Computed values

According to r²SCAN, a (001) slab of ordered Sn0.5Ge0.5O2 (P-421m, #113) (12.2 Å film) has an ionization potential (IP) of 6.12 eV.

According to PBE, the (110) surface of Cs2YAgF6 (Fm-3m) (6.6 Å film) has an ionization potential (IP) of 6.01 eV.

When O2Si (amorphous) is measured, the ionisation energy is 9.4 eV. According to PBE, a (010) slab of O2Si (Pna21, #33) (7.1 Å film) has an ionization potential (IP) of 8.06 eV.

At the PBE0@PBE level, a 2D form of SSeSn (C2/m, #12) (1 layer) shows an ionization potential (IP) of 7.04 eV.

According to HSE06, a (010) slab of HfPbS3 (Pnma, #62) (3.8 Å film) has an ionization potential (IP) of 7.03 eV.

At the PBEsol level, the (10-10) surface of Mg3Zn2CdO6 (P31m) (5.0 Å film) shows an ionization potential (IP) of 5.96 eV.

At the HSE06 level, a (110) slab of BiLaOTe2 (P4/nmm, #129) (4.2 Å film) (remark: doubtful: the cells may differ in a second way, such as a distortion that only some of them made, so their differences needn't come from the stated change) shows an ionization potential (IP) of 5.22 eV.

According to PBEsol, the (10-10) surface of LuF3 (P-3m1) (6.6 Å film) has an ionization potential (IP) of 9.00 eV.

According to PBEsol, the (010) surface of Ge2N2O (Cmc21) (8.8 Å film) has an ionization potential (IP) of 6.63 eV.

According to PBE+D3(BJ), a 2D form of 1T-HfS2 (P-3m1, #164) (5 layers) has an ionization potential (IP) of 6.24 eV.

In experiments on CdTe (F-43m), the ionisation energy is 5.7 eV. According to optB88-vdW, a (11-20) slab of hexagonal CdTe (6.9 Å film) has an ionization potential (IP) of 5.62 eV.

At the r²SCAN level, a 2D form of ordered W0.5Mo0.5O3 (Pm, #6) (2 layers) (remark: doubtful) shows an ionization potential (IP) of 7.98 eV.

At the PBEsol level, a (110) slab of BiGa (about 9 Å thick) shows an ionization potential (IP) of 4.05 eV.

At the PBE0@PBE level, a (010) slab of AlAsInP (Pm, #6) (6.1 Å film) shows an ionization potential (IP) of 5.99 eV.

According to PBE, a (010) slab of ordered GaAs0.8Sb0.2 (Cm, #8) (8.1 Å film) has an ionization potential (IP) of 4.78 eV.

At the PBE level, the (110) surface of ScYN2 (P4/mmm) (11.7 Å film) shows an ionization potential (IP) of 3.16 eV.

According to PW91, a (110) film of InP (about 8 Å thick, with N for the outermost P) has an ionization potential (IP) of 4.87 eV.

As measured, Sb2Se3 (orthorhombic, Pbnm setting, Pnma) has an ionisation energy of 5.13 eV ((100) face, XPS valence band edge and secondary electron cut-off). At the PBE0@PBE level, a 2D form of Sb2Se3 (Pnma, #62) (1 layer) shows an ionization potential (IP) of 5.83 eV.

Experiment gives GaN (P63mc) an ionisation energy of 7.5 eV (p-type; sum of electron affinity and band gap). According to BLYP, the (110) surface of zinc-blende GaN (F-43m) (6.4 Å film) has an ionization potential (IP) of 5.49 eV.

At the PBE level, a (11-20) slab of C2SiTi (P3m1, #156) (9.7 Å film) shows an ionization potential (IP) of 4.23 eV.

At the PBE level, a (11-20) slab of CCaFKO3 (about 8 Å thick) shows an ionization potential (IP) of 5.66 eV.

According to LDA, a (11-20) film of GaAlN2 (about 8 Å thick) has an ionization potential (IP) of 6.04 eV.

At the r²SCAN level, a sheet of MoSeTe (P-3m1) (1 layer) (remark: doubtful) shows an ionization potential (IP) of 4.87 eV.

At the PBEsol level, a (010) slab of Al2As5GaIn2 (Cm, #8) (8.4 Å film) shows an ionization potential (IP) of 5.14 eV.

At the PBE level, a 2D form of BiInSe3 (remark: doubtful) shows an ionization potential (IP) of 5.71 eV.

At the LDA level, a (0001) slab of β-N4Si3 (7.3 Å film) shows an ionization potential (IP) of 6.06 eV.

According to r²SCAN, a (001) slab of ClH4Rb5 (I4/mmm, #139) (12.4 Å film) has an ionization potential (IP) of 3.77 eV.

According to PBE+U, the (100) surface of ZrTiO4 (Pmn21) (5.8 Å film) has an ionization potential (IP) of 7.28 eV.

According to r2SCAN+D4, a 2D form of matlockite-type BiClO (1 layer) has an ionization potential (IP) of 7.77 eV.

At the PBE level, a (10-10) slab of ordered Sc0.5In0.5N (R-3m, #166) (3.8 Å film) shows an ionization potential (IP) of 4.38 eV.

At the HSE06@PBE level, the (110) surface of HfZrO4 (I41/a) (3.5 Å film) shows an ionization potential (IP) of 7.14 eV.

At the r2SCAN+rVV10 level, a 2D form of SSeTi (P63mc, #186) (2 layers) (remark: doubtful) shows an ionization potential (IP) of 6.42 eV.